When Na₂Li₂ZrO₄ (space group C2/m, No. 12) is calculated with mBEEF, the calculated smallest direct gap is 4.198 eV. When SrNiCuSi (space group P6₃mc, No. 186) is calculated with PBEsol, the bulk modulus is 79 GPa. We ran r2SCAN+rVV10 on Ag₂In₄Ni₂Bi₃Sb (space group C2, No. 5) and found that its volume is 22 Å³/atom. We ran HSE06 on Hf₃ZrN₄ (space group P4/mmm, No. 123) (remark: without LO-TO splitting) and found that its highest zone-center phonon frequency is 529 cm-1. When TiCo₂Ge (space group Fm3̄m, No. 225) (-1% biaxial strain in the (110) plane) is calculated with PBEsol, the lowest optical phonon at the zone centre (negative if imaginary) is 213.0 cm⁻¹. When AcAgOSe (space group P4/nmm, No. 129) (+0.5% biaxial strain in the (110) plane) is calculated with r2SCAN, the static dielectric constant is 20. When Ti₅NbAl₂C₄ (space group P3m1, No. 156) is calculated with HSE06, the density of states within about 0.4 eV of the Fermi level is 0.251 states/eV per atom. When MgHg₄SeTe₄ (space group Imm2, No. 44) (at 1 GPa) is calculated with r2SCAN, the calculated band gap is 0.0 eV. When IrNi (space group Pmmn, No. 59) is calculated with r2SCAN, the density is 16.69 g/cm³, the mean distance to the nearest neighbour is 2.495 Å, the lattice constant a is 2.670 Å, the lattice constant b is 3.674 Å, the lattice constant c is 5.089 Å and the mean distance from the Ni site to its 12 nearest neighbours is 2.597 Å. We ran r2SCAN on MgZn₃Se₃Te (space group P3m1, No. 156) (+1% biaxial strain in the (11-20) plane) and found that its lowest optical phonon at the zone centre (negative if imaginary) is 40.24 cm⁻¹. When V₂MoCu (space group Fm3̄m, No. 225) is calculated with PBEsol (remark: without LO-TO splitting), the highest zone-center phonon frequency is 257 cm-1. When Pd₂AgZn (space group P4/mmm, No. 123) is calculated with MACE-MPA-0 (machine-learned potential), the formation energy is -0.4 eV/atom. We ran PBEsol on Sc₄HfAg (space group P4/mmm, No. 123) (remark: without LO-TO splitting) and found that its highest zone-center phonon frequency is 192 cm-1. We ran r2SCAN on TiW2CN2 (space group Cm) and found that its density is 12.57 g/cm³, its mean distance to the nearest neighbour is 2.152 Å, its lattice constant a is 7.500 Å, its lattice constant b is 2.873 Å, its lattice constant c is 5.719 Å and its β of the conventional cell is 102.4 °. When Nb3IrNi2 (space group P4/mmm) (on the lattice of Nb3IrPt2) is calculated with HSE06, the calculated band gap is 0.0 eV. We ran MACE-MPA-0 (machine-learned potential) on LaOs2Al2B (space group P4/mmm) and found that its bulk modulus is 156 GPa. When Ga₂Sc₂BN₅ (space group Imm2, No. 44) is calculated with HSE06, the volume is 11 Å³/atom. In the lab, NaH (Fm-3m) shows a highest zone-centre phonon of 500.3 cm⁻¹ (powder, zone-centre TO phonon). We ran LDA on B1 NaH (remark: without LO-TO splitting) and found that its highest zone-center phonon frequency is 566 cm-1. When AuPdSn (space group Imm2, No. 44) is calculated with HSE06 (remark: doubtful: it relaxed to a cell whose proportions differ from the given one's by over 8%), the calculated band gap is 0.0 eV. We ran HSE06 on K2NaLiCu4Se4 (space group C2/m) and found that its density is 4.375 g/cm³, its mean distance to the nearest neighbour is 2.654 Å, its lattice constant a is 18.59 Å, its lattice constant b is 4.160 Å, its lattice constant c is 7.218 Å and its β of the conventional cell is 112.8 °. When alpha-KrF₂ (at 4 GPa) is calculated with SevenNet-0+D3(BJ) (machine-learned potential) (remark: without LO-TO splitting), the highest zone-center phonon frequency is 486 cm-1. When YTiN₂ (space group R3̄m, No. 166) is calculated with HSE06, the formation energy is -1.7 eV/atom. We ran r2SCAN on Y3ScO6 (space group R-3) (+2% uniaxial strain along [11-20], other dimensions held) (remark: without LO-TO splitting) and found that its highest zone-center phonon frequency is 618 cm-1. When chalcopyrite CuAlSe2 (space group I-42d) (+0.75% uniaxial strain along [110]) is calculated with HSE06, the lowest optical phonon at the zone centre (negative if imaginary) is 62.74 cm⁻¹. We ran r2SCAN on CdY₄Zn₂Al (space group R3̄m, No. 166) and found that its volume is 24 Å³/atom. When InAl₂NAs₂ (space group Imm2, No. 44) (-2.25% biaxial strain in the (100) plane) is calculated with PET-OMat-S (machine-learned potential), the lowest optical phonon at the zone centre (negative if imaginary) is 97.51 cm⁻¹. We ran r2SCAN+rVV10 on Sr2SnI6 (space group C2/m) and found that its lattice constant a is 19.37 Å, its lattice constant b is 4.664 Å, its lattice constant c is 8.842 Å, its density is 4.431 g/cm³, its mean distance to the nearest neighbour is 3.229 Å and its β of the conventional cell is 98.09 °. When SrAl₂S₄ (space group I422, No. 97) (+1.6% biaxial strain in the (110) plane, other dimensions held) is calculated with r2SCAN, the static dielectric constant is 9. We ran HSE06 on B20 NiSi (space group P213) (+2.4% uniaxial strain along [111]) and found that its density of states within about 0.2 eV of the Fermi level is 0.245 states/eV per atom, its energy relative to the unstrained cell is 4.180 meV/atom and its uniaxial stress, positive in tension is 4.566 GPa. We ran HSE06+D3(BJ) on Sn₂GeS₃Se₃ (space group P3m1, No. 156) and found that its calculated band gap is 0.9 eV. We ran PBEsol on CaLaAg₄ (space group Imm2, No. 44) and found that its volume is 23 Å³/atom. We ran PBE0 on Ga₅PAsSb₃ (space group Imm2, No. 44) (on the lattice of Al5PAsSb3) and found that its calculated band gap is 1.4 eV.